LDA run on AlNb2C MAX phase in P6_3/mmc finished: density of states within about 0.2 eV of the Fermi energy = 0.410 states/eV per atom
r²SCAN run on VAgF5 in Pnma finished: magnetic moment = 0.00 μ_B/atom
PBE run on AuInO3 in C2/c, -3% biaxial strain in the (010) plane finished: CBM effective mass = 1.02 mₑ
PET-OMat-S (machine-learned potential) run on NiFe7 in Cmmm finished: G_VRH = 62.67 GPa, Hill-averaged Young's modulus = 163.5 GPa, Poisson's ratio from the Hill-averaged bulk and shear moduli = 0.304, longitudinal sound speed in the polycrystalline material = 5.219 km/s, polycrystalline transverse sound velocity = 2.768 km/s, θD from the mean sound velocity = 409.1 K
PBEsol run on Zr3HfO8 in Cmmm finished: CBM effective mass = 0.79 mₑ
LDA run on NiPd2PtSi4 in Pm, -1.5% isotropic strain within the (001) plane finished: V/N = 13.6 Å^3/atom
Stillinger-Weber (force field) run on CdZnSSe in P3m1 (remark: without LO-TO splitting) finished: highest phonon wavenumber at q = 0 (without LO–TO splitting) = 425 cm-1
r²SCAN run on WTa3C4 in P2/m (remark: doubtful: it includes the strain energy of another functional's geometry) finished: energy relative to the C2/c ordering = 3.011 meV per atom
PBE run on Ge in P43212, -1.2% uniaxial strain along [110] finished: V/N = 21.5 Å^3/atom [experiment: unstrained Ge (P43212): volume 20.45 Å³/atom (diffraction)]
r²SCAN run on Sn2GeAl5 in P3m1 finished: V/N = 22.6 Å^3/atom
PBEsol run on MoSSe, sheet, -1.5% biaxial strain in its plane finished: ionization potential (IP) = 5.53 eV
PET-OMat-S (machine-learned potential) run on TiHfS4, isolated sheet, +1% equibiaxial in-plane strain finished: strain energy = 2.104 meV per atom, mean in-plane 2D stress (positive = tensile) = 0.911 N/m
HSE06@PBE run on MgCdSSe in P3m1 finished: calculated lowest direct bandgap = 2.327 eV
PBE run on TaSiC2 in P6_3mc, under 9 GPa finished: N(EF) = 0.361 states/eV per atom
PET-OMat-S (machine-learned potential) run on beta-InSe in P6_3/mmc (remark: doubtful: it includes the strain energy of another functional's geometry) finished: E_form = -0.52 eV atom⁻¹ [experiment: InSe (R3m): formation enthalpy -118 kJ/mol (at 298 K)]
PBE run on NiCoSi4 in P4/nmm finished: density of states within about 0.4 eV of the Fermi energy = 0.203 states/eV per atom
rev-vdW-DF2 run on beta-NiAs2 finished: calculated band gap = 0.00 eV [experiment: band gap 0.05 eV (β, rammelsbergite, marcasite type, ceramic, thermal gap, approximate, from data at 400-500 K, resistivity vs temperature)]
rev-vdW-DF2 run on NbTaO2S2 in Cm finished: calculated band gap = 0.00 eV
AM05 run on NaCl-type LaN finished: V/N = 18.1 Å^3/atom [experiment: volume 18.30 Å³/atom (diffraction)]
PBEsol run on SnSiSSe3, isolated sheet finished: nearest-neighbor distance averaged over all atoms = 2.447 Å, distance between the outermost atomic planes = 3.012 Å, unit cell dimension a = 3.598 Å, unit cell dimension b = 6.244 Å, mean distance d_avg of the 6 nearest atoms from the Si site = 2.468 Å
r²SCAN run on ScCu2GaO4 in P-3m1 finished: calculated band gap = 1.39 eV
r²SCAN run on MoN in P6_3/mmc, -2.4% isotropic strain within the (0001) plane finished: V/N = 9.6 Å^3/atom [experiment: unstrained MoN (P63mc): volume 10.01 Å³/atom (diffraction)]
LDA run on ZrCaO3 in P3m1 finished: static dielectric constant = 17.7 [experiment: ZrCaO3 (orthorhombic perovskite, Pnma): static permittivity 30]
MACE-MPA-0 (machine-learned potential) run on CrTi2CN2 in P3m1 finished: V/N = 9.1 Å^3/atom
r²SCAN run on Zr2Pb4Sb2O13 in Imm2, under 6 GPa finished: harmonic mean of the directional hole effective masses = 0.906 mₑ
r²SCAN run on AlNb in Cmmm finished: V/N = 16.8 Å^3/atom
PET-MAD-S 1.6+D3(BJ) (machine-learned potential) run on GaAlAsSb in R3m, -1% biaxial strain in the (0001) plane finished: strain energy = 2.210 meV per atom, average in-plane normal stress (+ tensile, − compressive) = -1.401 GPa
optB88-vdW run on Cr2Ti4CN in P-3m1 finished: magnetic moment = 0.52 μ_B/atom
r²SCAN run on Nb3TaP4 in Cc, ordered, space group Cc, 38% unlike pairs finished: energy relative to the C2 ordering = 0.016 meV per atom
r²SCAN run on Ti3W in R-3m finished: E_form = 0.06 eV atom⁻¹
rev-vdW-DF2 run on MoO3 in Cmcm, under 1 GPa (remark: doubtful: the gap is so narrow that the bands may be crossed or inverted) finished: calculated band gap = 0.06 eV [experiment: MoO3 (orthorhombic layered, Pnma) at ambient pressure: band gap 3.0 eV]
PBEsol run on WTiO5 in Pmc2_1 finished: CBM effective mass = 0.94 mₑ